| Formula | Space group | Functional | Result | experiment |
|---|---|---|---|---|
| orthorhombic Y3C | Immm | r2SCAN+rVV10 | states at the Fermi level per eV per atom of its element (Y 4d) 0.69; states at the Fermi level per eV per atom of its element (C 2p) 0.12 | - |
| tetragonal TaW4Mo5 | P4/mmm | r2SCAN meta-GGA | resistivity times mean free path along worst axis 9.93 ×10⁻¹⁶ Ω m² | - |
| monoclinic Li6NiCo(CO3)2(PO4)2 | Pm | HSE06 hybrid DFT | calculated band gap 4.89 eV | - |
| monoclinic Ga2SeS2 | Cc | r2SCAN meta-GGA | calculated least direct gap 2.22 eV | - |
| Ni2FeV3(PO4)6 | P1 | r2SCAN+U | hole mass (at 16° from [1−1−1]) 32 m_e | - |
| hexagonal Y6FeIn2 | P-62m | r2SCAN meta-GGA | nearest neighbours (Y–Fe) 2.85 Å; nearest neighbours (Y–In) 3.28 Å | - |
| tetragonal Ti2ReB2 | P4/mbm | r2SCAN meta-GGA | volume 11.1 Å³/atom | volume 11.09 Å³/atom (diffraction) |
| triclinic Cs2PbCo3F12 | P-1 | r2SCAN+U | nearest neighbours (Co–F) 1.85 Å; nearest neighbours (Pb–F) 2.38 Å; nearest neighbours (Cs–F) 3.00 Å | - |
| triclinic K2CeCuF8 | P-1 | r2SCAN meta-GGA | volume 15.9 Å³/atom | - |
| tetragonal Hf2MnIr | P4/mmm | r2SCAN meta-GGA | nearest neighbours (Hf–Ir) 2.78 Å; nearest neighbours (Hf–Mn) 2.78 Å | - |
| monoclinic BaP3 | C2/m | r2SCAN meta-GGA | electron effective mass 0.27 m_e | - |
| hexagonal Ti9W4Co | P63/mmc | r2SCAN meta-GGA | volume 16.9 Å³/atom | - |
| CmNbO4 | P2/c | r2SCAN shifted to the HSE06 gap | refractive index at 589 nm (at 9° from c) 2.14; refractive index at 589 nm (along b) 2.17; refractive index at 589 nm (nearly perpendicular to the bc plane) 2.29 | - |
| MgNiRuSi | F-43m | r2SCAN meta-GGA | states at the Fermi level 0.41 per eV per atom | - |
| triclinic Sr2Cr3O8 | P-1 | HSE06 hybrid DFT | calculated least direct gap 2.13 eV | - |
| trigonal Rb3Sb2Br9 | P-3m1 | r2SCAN+rVV10 | hole mass (in the ab plane) 2.1 m_e; hole mass (along c) 0.39 m_e | - |